Simulation summary

| Formula | Symmetry | Case | experimental value | Functional | Remark | Result |
|---|---|---|---|---|---|---|
| (0 0 1)-oriented PdFeSi2 surface | No. 4 | 9.3 Å slab | - | PBE | doubtful | theoretical band gap 0.00 eV |
| SnAgNi2 | No. 166 | point defect Cu_Ag, 12.5% Cu-doped, under +1.6% (111) epitaxial strain | - | PBE | - | lattice constant a 4.449 Å; lattice constant c 10.55 Å; mean distance from the doped site to its 8 nearest neighbours 2.566 Å; change in volume per atom -0.545 % |
| InAl5P4As2 | No. 8 | - | - | PBEsol | - | volume 22.0 Å³ per atom |
| TiZrTe4 | No. 10 | - | - | r2SCAN+rVV10 | - | density of states within about 0.4 eV of the Fermi level 0.361 states/eV per atom |
| Mo3W | No. 123 | point defect Va_Mo^0 (next to 4 Mo and 4 W), in the tungsten-rich limit, using a cell of 32 atoms | - | r2SCAN | doubtful: it includes the strain energy of another functional's geometry | formation energy 3.09 eV |
| NbSe2 | No. 194 | nanosheet, 3L | NbSe2 (P63/mmc): work function = 5.9 eV | PBE+D3(BJ) | - | work function 5.58 eV |
| (11-20)-oriented Si3C surface | No. 156 | 5.1 Å slab | - | PBEsol | - | density of states within about 0.2 eV of the Fermi level 0.477 states/eV per atom |
| GeSi9 | No. 160 | - | - | PBEsol | - | theoretical widest gap near the Fermi level 0.472 eV; theoretical gap between filled and empty levels 0.472 eV |
| AlYSc2N4 | No. 47 | - | - | PET-OMAD-S (machine-learned potential) | - | volume 11.3 Å³ per atom |
| B3N2P | No. 8 | - | - | PBE | - | lattice constant a 10.47 Å; lattice constant b 2.778 Å; lattice constant c 6.694 Å |
| (0 1 0)-oriented NbTaP2 surface | No. 7 | 4.7 Å slab | - | PBEsol | - | surface energy 2.34 J/m² |
| Si4Ge3C | No. 156 | - | - | GFN1-xTB (tight binding) | - | volume 20.0 Å³ per atom |
| (0001)-oriented Sn3Hg surface | No. 194 | 5.5 Å slab | - | PBE | doubtful: it includes the strain energy of another functional's geometry | surface energy 0.23 J/m² |
| TiZrHfGeO8 | No. 82 | - | - | r2SCAN | doubtful: it includes the strain energy of another functional's geometry | formation energy -3.22 eV per atom |
| (11-20)-oriented MoZrN2 surface | No. 187 | 9.0 Å slab | - | PBE | - | work function 3.71 eV |
| (0001)-oriented hcp Co surface | - | 11.9 Å slab | Co (β (HCP), P63/mmc): mean surface energy = 2.1 J/m² | LDA | doubtful: it includes the strain energy of another functional's geometry | surface energy 3.46 J/m² |
| Nb6AlSiC4 | P-6m2 | - | - | r2SCAN | - | density of states within about 0.4 eV of the Fermi level 0.362 states/eV per atom |
| PtZrSe4 | - | nanosheet | - | PBEsol | - | electron affinity 4.91 eV |
| In5PAsSb3 | No. 160 | - | - | MACE-MPA-0 (machine-learned potential) | - | lowest optical phonon at the zone centre (negative if imaginary) 26.05 cm⁻¹ |
| ZrHfSrBaO6 | No. 15 | - | - | r2SCAN | - | volume 14.2 Å³ per atom |
| (0 0 1)-oriented Pt surface | - | 9.9 Å slab | Pt (Fm-3m): mean surface energy = 2.28 J/m² (polycrystal) | PBE | - | surface energy 1.84 J/m² |
| B8 MgTe | - | point defect O_i^0, supercell size: 48 atoms | undoped MgTe (zincblende, F-43m): band gap = 3.4 eV (direct, low temperature) | B3LYP | - | theoretical widest gap near the Fermi level 2.504 eV; theoretical gap between filled and empty levels 2.504 eV |
| Al2PAs | No. 160 | - | - | LDA | - | mean electron effective mass 0.32 electron masses |
| (0 0 1)-oriented rock-salt CsI surface | - | 3.8 Å slab | - | PBE | doubtful: it includes the strain energy of another functional's geometry | surface energy 0.07 J/m² |